First-principles data

ScAl2N3 in P3m1, neutral Sc vacancy (site 2 of 2), 48-atom cell / DFT (PBEsol) / mean outward shift of the defect site's first shell of neighbours: 0.100 Å / largest shift of a host atom: 0.240 Å
K₅HBr₄ in I4/mmm / PET-OMat-S+D3(BJ) (machine-learned potential) / formation energy: -1.63 eV per atom
Y2RuF2 in I4/mmm, (100) surface, 5.2 Å film / r2SCAN meta-GGA (remark: doubtful: it includes the strain energy of another functional's geometry) / surface energy: 1.44 J/m²
fergusonite yttrium orthoniobate / HSE06 hybrid DFT / calculated widest gap near the Fermi level: 5.231 eV / calculated gap between filled and empty levels: 5.231 eV; vs experiment: band gap 4.56 eV (monoclinic fergusonite, powder, 300 K, diffuse reflectance)
Sr₂AuGe₃ in Fmmm, substitutional Pb impurity at the Ge site (Pb_Ge) (site 2 of 2), substituted fraction x = 1/12 / r²SCAN+SOC (remark: doubtful: it includes the strain energy of another functional's geometry) / substitution energy: 0.73 eV
Bi₂Sb₂STe₅ in Cm, nanosheet, layer number N = 1 / r²SCAN+D3(BJ) / formation energy: -0.16 eV per atom
WZnAl₂ in I-4m2, substitutional Ta impurity at the W site (Ta_W), substituted fraction x = 1/9 / DFT-LDA (remark: doubtful: it includes the strain energy of another functional's geometry) / substitution energy: -0.23 eV
Y3PtAl3Si2 in P-62m, (10-10) surface, 5.9 Å film / HSE06 hybrid DFT / work function: 3.20 eV